{"compound": "LiMg2GaS4", "space_group": "I-42m", "method": "DFT (PBEsol)", "static relative permittivity": 7}
{"compound": "tetragonal silver gallium disulfide", "system": "-0.75% axial strain in the [001] direction", "method": "DFT (PBEsol)", "remark": "doubtful", "static relative permittivity": 10, "lab value": "unstrained AgGaS2 (I-42d): static permittivity 8.41 (average over crystal directions)"}
{"compound": "LiCuAl2Se4", "space_group": "I-4", "method": "r2SCAN meta-GGA", "static relative permittivity": 8}
{"compound": "palladium(IV) fluoride (PdF4)", "space_group": "Fdd2", "system": "(001) biaxial strain, ε_∥ = +2.4%, ε_⊥ = 0", "method": "DFT (PBEsol)", "remark": "doubtful", "static relative permittivity": 6}